Within r2SCAN+U, beta-MnB4O7 is found to have a net magnetization of 0.00 μ_B/atom. Within r²SCAN, Mg2IrO4 [P2/m] (remark: the magnetic order is undecided) is found to have a net magnetization of 0.03 μ_B/atom. Within r²SCAN, Sc3N [P63/mmc] (remark: the magnetic order is undecided) is found to have a net magnetization of 0.26 μ_B/atom. Ga2TeF4 [P21/m] was studied in r2SCAN+rVV10, where its net magnetization equals 0.00 μ_B/atom. Within r2SCAN+rVV10, NbRhF8 [C2/m] is found to have a net magnetization of 0.00 μ_B/atom. Within r2SCAN+rVV10, Bi2PtO6 [Pca21] is found to have a net magnetization of 0.00 μ_B/atom. Sr3Tm2Si5 [P21/m] was studied in r²SCAN (remark: 4f moments left out; the magnetic order is undecided), where its net magnetization equals 0.05 μ_B/atom. Within r²SCAN, BeNa2O2 [Ibam] is found to have a net magnetization of 0.00 μ_B/atom. Within r2SCAN+rVV10, BiNi2Mg [Cmcm] (remark: the magnetic order is undecided) is found to have a net magnetization of 0.00 μ_B/atom. SiSe3 [P21] was studied in r2SCAN+rVV10, where its net magnetization equals 0.00 μ_B/atom. Within r²SCAN, BaMo2O6 [P-1] is found to have a net magnetization of 0.00 μ_B/atom. Within r²SCAN, Ag2NbO3 [P21/c] is found to have a net magnetization of 0.00 μ_B/atom. Within r²SCAN, Ge3WN4 [P63] is found to have a net magnetization of 0.00 μ_B/atom. Within r2SCAN+U+rVV10, Ni3BiO6 [Pnma] (remark: the magnetic order is undecided) is found to have a net magnetization of 0.00 μ_B/atom. BiLi5O [P21] was studied in r²SCAN, where its net magnetization equals 0.00 μ_B/atom. Within r2SCAN+U, Ti3SiO8 [Pnn2] is found to have a net magnetization of 0.00 μ_B/atom. Mo2CoNiPt3 [P21/m] was studied in r²SCAN, where its net magnetization equals 0.00 μ_B/atom. Within r2SCAN+rVV10, Sn2WO7 [Pmma] is found to have a net magnetization of 0.00 μ_B/atom. Ag5Nb3 [P21/m] was studied in r²SCAN, where its net magnetization equals 0.00 μ_B/atom. Within r²SCAN, VAlMgO4 [Imma] (remark: the magnetic order is undecided) is found to have a net magnetization of 0.00 μ_B/atom. In the lab, FeCoRuSi (F-43m) shows a saturation moment per atom of 1.2 μB (5 K, isothermal magnetisation). Within r2SCAN+rVV10, FeCoRuSi [F-43m] is found to have a net magnetization of 1.25 μ_B/atom. MnCo3Y4O14 [R-3m] was studied in r2SCANh, where its net magnetization equals 0.00 μ_B/atom. Sn2BaO5 [Cmmm] was studied in r²SCAN, where its net magnetization equals 0.00 μ_B/atom. Within r²SCAN, PtSr3C2 [R3m] is found to have a net magnetization of 0.00 μ_B/atom.